DFT results

1. cubic Mg₂Ge, Sn at the Ge position, 1 out of 8: hybrid DFT (HSE06) theoretical largest energy gap near the Fermi level 0.369 eV, theoretical HOMO-LUMO gap 0.369 eV [observed: undoped Mg2Ge (Fm-3m): band gap 0.57 eV (0 K, indirect)]
2. cobalt blue (CoAl₂O₄), neutral Co on the Al site, simulation box of 28 atoms: r²SCAN+rVV10 (remark: doubtful: the moment doesn't fit the electron count, so bands are partly filled on this k-mesh) theoretical largest energy gap near the Fermi level 0.980 eV, theoretical HOMO-LUMO gap 0.000 eV [observed: CoAl2O4 (Fd-3m): band gap 3.9 eV (powder, nanostructure, diffuse reflectance)]
3. MnHfO₃ (manganese hafnium oxide) in #161: hybrid DFT (HSE06) theoretical largest energy gap near the Fermi level 4.548 eV, theoretical HOMO-LUMO gap 4.548 eV, maximum site-projected spin moment 4.055 μ_B
4. WMoS₃Se in #156: PBE0 theoretical largest energy gap near the Fermi level 1.864 eV, theoretical HOMO-LUMO gap 1.864 eV
5. LaLuO3 in Pnma, Cl substituting for O (4-fold site), 4.17% Cl: DFT-PBEsol (remark: doubtful: the moment doesn't fit the electron count, so bands are partly filled on this k-mesh) theoretical largest energy gap near the Fermi level 4.170 eV, theoretical HOMO-LUMO gap 0.000 eV [observed: undoped LaLuO3 (perovskite, Pnma): optical gap 5.6 eV]
6. In₅GaP₆ (indium gallium phosphide) in #6, Ge at the In position (site 1 of 5), 1 out of 10: DFT (LDA) theoretical largest energy gap near the Fermi level 0.289 eV, theoretical HOMO-LUMO gap 0.000 eV
7. K₄Ta₂Sb₂O₁₁N in #38, closely spaced dopants: B3LYP (remark: doubtful) theoretical largest energy gap near the Fermi level 1.649 eV
8. Sb₆SSe₄Te₄, Si at the Sb position (site 3 of 4) in a sheet, 5.56% Si-doped: PBEsol+D3(BJ) (remark: doubtful: the run may have ended in a false, metastable or unconverged electronic or spin state) theoretical largest energy gap near the Fermi level 0.268 eV, theoretical HOMO-LUMO gap 0.000 eV
9. aktashite (Cu₆Hg₃As₄S₁₂), neutral As monovacancy (site 2 of 2), simulation box of 25 atoms: DFT (LDA) theoretical largest energy gap near the Fermi level 0.381 eV, theoretical HOMO-LUMO gap 0.000 eV
10. AlBNP in P-6m2, under +1.5% of biaxial strain in the (0001) plane (on the ordered crystal's own axes): hybrid DFT (HSE06) theoretical largest energy gap near the Fermi level 1.365 eV, theoretical HOMO-LUMO gap 1.365 eV
11. Al3Sb2As in P3m1, Sn substituting for Al (next to 1 As and 3 Sb), 1 in 12: DFT-PBEsol theoretical largest energy gap near the Fermi level 0.410 eV, theoretical HOMO-LUMO gap 0.000 eV
12. Sr2PbO4 in Pbam, neutral O vacancy (next to 1 Pb), 28-atom cell: DFT-PBEsol theoretical largest energy gap near the Fermi level 0.801 eV, theoretical HOMO-LUMO gap 0.801 eV [observed: undoped Sr2PbO4 (orthorhombic Pbam): band gap 1.75 eV (powder, 300 K, UV-Vis diffuse reflectance)]
13. Pd₃P₂S₈ in #164, Sb at the P position, 1 out of 4: DFT-PBE theoretical largest energy gap near the Fermi level 0.988 eV, theoretical HOMO-LUMO gap 0.988 eV [observed: undoped Pd3P2S8 (trigonal, P-3m1): optical gap 2.2 eV (approximate)]
14. InGaAl₂N₄ (indium gallium aluminum nitride) in #25, neutral native Ga interstitial, simulation box of 32 atoms: DFT-PBEsol theoretical largest energy gap near the Fermi level 1.157 eV, theoretical HOMO-LUMO gap 0.000 eV
15. AlGaAs2 in I-4m2, Se substituting for As (next to 2 Al and 2 Ga), 1 in 16: RPBE theoretical largest energy gap near the Fermi level 0.831 eV, theoretical HOMO-LUMO gap 0.000 eV
16. MgCdIn₄O₈ (magnesium cadmium indium oxide) in #216, neutral O monovacancy (next to 1 Cd and 3 In), simulation box of 28 atoms: PBE0@PBE theoretical largest energy gap near the Fermi level 1.902 eV, theoretical HOMO-LUMO gap 1.902 eV